We ran HSE06 on LiSnAs [R3̄m] ((101̄0) biaxial strain, ε = -1%) and found that its theoretical band gap is 0.0 eV. We ran HSE06 on HfSnO4 [I-4m2] (+1.6% biaxial strain in the (110) plane) and found that its theoretical smallest direct gap is 4.988 eV. When CoPdSn2 [P-3m1] is calculated with PBEsol, the formation energy is -0.3 eV per atom. When ordered Mg₀.₂₅Cd₀.₇₅S₀.₅Se₀.₅ [R3m] ((0001) biaxial strain, ε = +2%) is calculated with HSE06, the lowest optical phonon at the zone centre (negative if imaginary) is 32.69 cm⁻¹. When Rb2NaAgTiSe4 [C222] (at 8 GPa) is calculated with PBEsol+DMFT, the theoretical band gap is 1.2 eV. As measured, FeB2 (P6/mmm) has a volume of 8.12 Å³/atom (diffraction). We ran optB88-vdW on FeB₂ [P6/mmm] and found that its volume is 7 Å³ per atom. We ran r2SCAN on BaCaPBr [R3̄m] and found that its electron effective mass is 0.72 electron masses. We ran r2SCAN on Sr2CN2BrI [Cm] (remark: without LO-TO splitting) and found that its highest zone-center phonon is 2027 cm⁻¹. We ran bond-order (force field) on ordered CdSe₀.₅Te₀.₅ [I4̄2d] (at 1 gigapascals) and found that its volume is 30 Å³ per atom. When SrCa₃Ag [Pm3̄m] is calculated with PBEsol, the lowest optical phonon at the zone centre (negative if imaginary) is 31.71 cm⁻¹, the electron-phonon coupling constant λ is 0.129 and the electrons' mean free path at 300 K is 16.02 nm. We ran GFN1-xTB (tight binding) on ordered Sn₀.₃₇₅Ge₀.₂₅Si₀.₃₇₅ [P3m1] (at 1 gigapascals) and found that its volume is 26 Å³ per atom. We ran MACE-MPA-0 (machine-learned potential) on V₂PdGa [P4/mmm] and found that its lowest optical phonon at the zone centre (negative if imaginary) is 110.6 cm⁻¹. When Cd5SSe3Te [R3m] (at 2 GPa) is calculated with Stillinger-Weber (force field), the lowest optical phonon at the zone centre (negative if imaginary) is 38.53 cm⁻¹. When Sr₂CaCu [P4mm] is calculated with HSE06 (remark: doubtful), the density of states within about 0.2 eV of the Fermi level is 0.860 states/eV per atom and the mean Fermi velocity is 3.018 10⁵ m/s. We ran PET-OMat-S (machine-learned potential) on ordered InAs₀.₂₅Sb₀.₇₅ [Pmm2] (ε_biax = +2% in the (001) plane, all other strains zero) and found that its lowest optical phonon at the zone centre (negative if imaginary) is 37.46 cm⁻¹. We ran vdW-DF-C09 on LaYP₂ [P4/mmm] and found that its density of states within about 0.4 eV of the Fermi level is 0.156 states/eV per atom. When GaSbSSe₃ [P1] is calculated with HSE06, the theoretical smallest direct gap is 2.453 eV, the hole mass (harmonic mean over directions) is 0.567 m_e, the shear modulus (Hill average) is 9.76 GPa, the Young's modulus (Hill average) is 23.92 GPa, the Poisson's ratio (Hill average) is 0.226 and the longitudinal speed of sound in a polycrystal is 2.553 km/s. We ran PBEsol on CaSn₂ [P3̄m1] and found that its volume is 29 Å³ per atom. When NaAlSi [P6̄m2] is calculated with PBEsol, the lowest optical phonon at the zone centre (negative if imaginary) is 121.6 cm⁻¹. We ran PET-MAD-S 1.6+D3(BJ) (machine-learned potential) on Mg2SeTe [P4/mmm] and found that its shear modulus (Hill average) is 39.04 GPa, its Young's modulus (Hill average) is 95.38 GPa, its energy relative to the P3m1 structure is 41.87 meV/atom, its Poisson's ratio (Hill average) is 0.221, its longitudinal speed of sound in a polycrystal is 4.865 km/s and its transverse speed of sound in a polycrystal is 2.910 km/s. We ran LDA on LaZnSi [I4₁md] and found that its density of states within about 0.2 eV of the Fermi level is 0.729 states/eV per atom. When Pt₂Al₃ [P3̄m1] is calculated with LDA, the volume is 16 Å³ per atom. We ran r2SCAN on ordered Mg₀.₂₅Cd₀.₂₅Zn₀.₅Se [R3m] and found that its volume is 25 Å³ per atom. When Ti4RhPd [P4/mmm] is calculated with PET-OMat-S (machine-learned potential), the bulk modulus is 143 GPa. When NiAu₂Ag [Cm] is calculated with EAM (force field), the volume is 16 Å³ per atom. When BaLu2As2 [I4/mmm] (on the lattice of BaSc2As2) is calculated with r2SCAN, the density of states within about 0.2 eV of the Fermi level is 0.760 states/eV per atom, the Drude plasma energy (mean over directions) is 3.273 eV, the Drude plasma energy (in the basal plane) is 3.007 eV, the Drude plasma energy (along c) is 3.749 eV, the resistivity times mean free path, ρλ (mean over directions) is 18.59 10⁻¹⁶ Ω m² and the resistivity times mean free path, ρλ (in the basal plane) is 18.72 10⁻¹⁶ Ω m². When Ta₂VCu [P4₂/mmc] is calculated with HSE06 (remark: doubtful), the formation energy is 0.1 eV per atom. When Sn₂PbSi₅ [Cm] is calculated with r2SCAN, the lattice constant a is 13.85 Å, the lattice constant b is 4.166 Å, the lattice constant c is 7.222 Å, the density is 4.726 g/cm³, the mean distance to the nearest neighbour is 2.455 Å and the β of the conventional cell is 99.45 °. When LaAg₂Al₃ [P6/mmm] (lattice parameters set to LaPd₂Al₃ values) is calculated with r2SCAN, the mean distance to the nearest neighbour is 2.742 Å and the mean distance from the Ag site to its 6 nearest neighbours is 2.655 Å. When Ba₂MgInZn₂Ga₄ [C222] is calculated with TASK (remark: doubtful), the density of states within about 0.2 eV of the Fermi level is 0.355 states/eV per atom. We ran mTASK on InGaBr6 [C2] and found that its electron effective mass is 1.56 electron masses. When Cu₂GeS₃ [Imm2] (+1.2% uniaxial deformation along [001]) is calculated with HSE06, the volume is 19 Å³ per atom.